Simulation summary

1. CuInW$_{2}$O$_{8}$ [P2], +2% uniaxial strain along [001], other dimensions held: PBEsol mean distance to the nearest neighbour 1.906 Å, shortest distance from Cu to its first shell of neighbours 2.079 Å, longest distance from Cu to its first shell of neighbours 2.360 Å
2. ZrTe$_{5}$ [Cmcm], +3% uniaxial strain along [100], other dimensions held: PBE+D3(BJ) mean distance to the nearest neighbour 2.904 Å, shortest distance from Te to its first shell of neighbours 2.783 Å, longest distance from Te to its first shell of neighbours 3.530 Å
3. SnSe, sheet, +1.5% biaxial strain in its plane: PBE mean distance to the nearest neighbour 2.707 Å, height between the outermost atoms 2.720 Å, shortest distance from Se to its first shell of neighbours 2.707 Å, longest distance from Se to its first shell of neighbours 3.097 Å
4. SnGeSi$_{10}$ [Cm], +2.25% shear strain between [001] and [010]: PBE mean distance to the nearest neighbour 2.380 Å, shortest distance from Sn to its first shell of neighbours 2.521 Å, longest distance from Sn to its first shell of neighbours 2.580 Å
5. ordered Mg$_{2}$ZrSn$_{0.5}$Si$_{0.5}$N$_{4}$ [P1], on the lattice of Mg4Ge2SnSiN8: PBE mean distance to the nearest neighbour 1.929 Å, mean distance from the Zr site to its 4 nearest neighbours 2.044 Å
6. ordered HfS$_{0.5}$SeTe$_{0.5}$, freestanding sheet: PBE mean distance to the nearest neighbour 2.653 Å, height between the outermost atoms 3.462 Å, lattice constant a 3.787 Å, lattice constant b 6.553 Å, mean distance from the Hf site to its 6 nearest neighbours 2.709 Å
7. TaAg3 [Pm-3m], +3% uniaxial strain along [111], other dimensions held: PBE mean distance to the nearest neighbour 2.944 Å, shortest distance from Ag to its first shell of neighbours 2.944 Å, longest distance from Ag to its first shell of neighbours 3.003 Å
8. AuIn2 [Fm-3m]: PBEsol mean distance to the nearest neighbour 2.832 Å, lattice constant a 6.540 Å, mean distance from the In site to its 4 nearest neighbours 2.832 Å; vs lab value: a = 6.487 Å (4.2 K)
9. TaMoCN [P3m1], +1.2% shear strain between [0001] and [1-100]: PBE mean distance to the nearest neighbour 2.192 Å, shortest distance from N to its first shell of neighbours 2.205 Å, longest distance from N to its first shell of neighbours 2.277 Å
10. In2ScAl2N5 [R3m], on the lattice of In2GaAl2N5: PBE mean distance to the nearest neighbour 1.967 Å, mean distance from the Sc site to its 4 nearest neighbours 2.056 Å
11. ordered Ge$_{0.5}$Sn$_{0.5}$SSe, freestanding sheet, -1.2% biaxial strain in its plane: PBEsol mean distance to the nearest neighbour 2.497 Å, height between the outermost atoms 3.219 Å, shortest distance from Ge to its first shell of neighbours 2.457 Å, longest distance from Ge to its first shell of neighbours 2.534 Å
12. MoSeTe [P2$_{1}$/m], +1.6% biaxial strain in the (001) plane, other dimensions held: PBE+D3(BJ) mean distance to the nearest neighbour 2.614 Å, shortest distance from Mo to its first shell of neighbours 2.504 Å, longest distance from Mo to its first shell of neighbours 2.851 Å